Al4NP2As in Pmm2 / PET-MAD-S 1.6 (machine-learned potential) / atomic volume 18.0 A^3/atom
FeAlSn in I4mm, +1.5% biaxial strain in the (001) plane / PBEsol / μ_orb of the most magnetic element 0.044 μB / elastic strain energy 3.117 meV per atom / ⟨σ_∥⟩ (tension positive) 2.221 GPa
Sr2Au3AlSi4 in P-4m2 / SevenNet-l3i5 (machine-learned potential) (remark: without LO-TO splitting) / ω_max(Γ) 300 cm^-1
CsHgCl3 in Pm-3m, on the lattice of CsPbCl3 / r2SCAN / computed bandgap 0.00 eV
Hf2Ni2AlAs in I-42d, +2% uniaxial strain along [001] / HSE06 / lattice parameter a 5.808 Å / c lattice constant 11.98 Å / ρ_calc 9.473 g/cm³ / average nearest-neighbor distance 2.531 Å / minimum first-shell coordination distance d_min of As 2.523 Å / largest As–ligand distance in the first coordination shell 2.523 Å
TaW4Cr4 in I4/mmm / PBEsol / stiffness matrix element C33 489.1 GPa / stiffness matrix element C44 104.1 GPa / isotropic Poisson ratio (VRH) 0.314 / v_L (polycrystal) 5.496 km/s / v_t (polycrystal) 2.863 km/s / Debye temperature derived from elastic moduli 395.9 K
RbCrTeO6 in P312, at 10 GPa / PBEsol / lattice parameter a 5.073 Å / c lattice constant 5.299 Å / ρ_calc 5.077 g/cm³ / average nearest-neighbor distance 1.937 Å / minimum first-shell coordination distance d_min of Te 1.931 Å / largest Te–ligand distance in the first coordination shell 1.931 Å
AuSn in Cmmm / WC / atomic volume 21.3 A^3/atom [experiment: AuSn (P63/mmc): volume = 22.35 Å³/atom (diffraction)]
Pb3Hg3S2Se4 in P-3m1 / PET-OMat-S (machine-learned potential) (remark: without LO-TO splitting) / ω_max(Γ) 220 cm^-1
Rh2CoPtAl4 in R-3m, -1% biaxial strain in the (0001) plane / LDA / total magnetic moment per atom 0.08 μ_B/atom
Hf2Zr2Se7Te in Cm / r2SCAN+SOC / density of states N(E) averaged over approximately E_F ± 0.4 eV 0.134 states/eV per atom
In2SiO in I-42d / LDA / density of states N(E) averaged over approximately E_F ± 0.2 eV 0.107 states/eV per atom
Ge3SnSeTe3 in R3m / PBEsol / ΔH_f -0.18 eV per atom
C12H10P2Te2 in P1, at 2 GPa / rVV10 / hole effective mass m_h* harmonically averaged over directions 1.005 mₑ
Mn2Fe5Co3 in P2/m / rev-vdW-DF2 (remark: doubtful: it includes the strain energy of another functional's geometry) / ΔH_f 0.04 eV per atom
GeSb2Te4 (GST124) in R3m, +2.25% shear strain between [1-100] and [0001] / LDA / elastic strain energy 0.990 meV per atom / shear stress 0.496 GPa
ZnSe (zinc selenide) in P42/mnm, -1.5% biaxial strain in the (100) plane / PBEsol / conduction-band effective mass 0.11 mₑ [experiment: unstrained ZnSe (phase not stated): electron mass = 0.16 m_e (4.2 K, photoluminescence)]
ZrTiTe6 in P-1 / rVV10 / atomic volume 29.6 A^3/atom
CuGeO3 (copper germanate) in P21/c, +1.5% biaxial strain in the (001) plane / r2SCAN / density of states N(E) averaged over approximately E_F ± 0.4 eV 0.463 states/eV per atom / elastic strain energy 3.134 meV per atom / ⟨σ_∥⟩ (tension positive) 3.380 GPa
perovskite KZnF3 in Pm-3m, +1.2% biaxial strain in the (110) plane / WC / computed smallest valence-to-conduction band gap at the same k-point 5.363 eV
Li3La3Pd2PtSi3 in Imm2, on the lattice of Li3Sc3Pd2PtSi3 / r2SCAN (remark: doubtful) / conduction-band effective mass 0.63 mₑ
gamma-TeO2 in P212121, +6.75% shear strain between [010] and [100] / HSE06 / conduction-band effective mass 0.68 mₑ
C2H4FNS in P-1, at 1 GPa / LDA / computed smallest valence-to-conduction band gap at the same k-point 2.569 eV
Zr3Ni4Si3Ge in Imm2, -3% biaxial strain in the (001) plane, other dimensions held / MACE-MPA-0 (machine-learned potential) / elastic strain energy 34.96 meV per atom / ⟨σ_∥⟩ (tension positive) -13.73 GPa
Sc3O in P6322, +1.5% biaxial strain in the (0001) plane / r2SCAN / perpendicular strain ε_⊥ along the (0001) normal -0.768 %
HgGaSbSe in R3m / SevenNet-l3i5 (machine-learned potential) / bulk modulus K 34 GPa
Cu3TaS3Te in R3m, -1% uniaxial strain along [1-100] / MACE-MPA-0 (machine-learned potential) / elastic strain energy 0.368 meV per atom / σ (uniaxial, tension positive) -0.514 GPa
ZrTiN2 in C2/m / HSE06 / density of states N(E) averaged over approximately E_F ± 0.4 eV 0.327 states/eV per atom
InGaTi5Sb7 in R3m / PBEsol / ΔH_f -0.04 eV per atom
tetragonal pentamolybdenum trisilicide in I4/mcm / PBEsol / atomic volume 14.1 A^3/atom [experiment: volume = 14.17 Å³/atom (diffraction)]
Mg2MnPN4 in Fmm2 / MACE-MPA-0 (machine-learned potential) / atomic volume 11.4 A^3/atom
NaP3O8 in C2/m, -3% uniaxial strain along [001], other dimensions held / HSE06 / computed smallest valence-to-conduction band gap at the same k-point 6.936 eV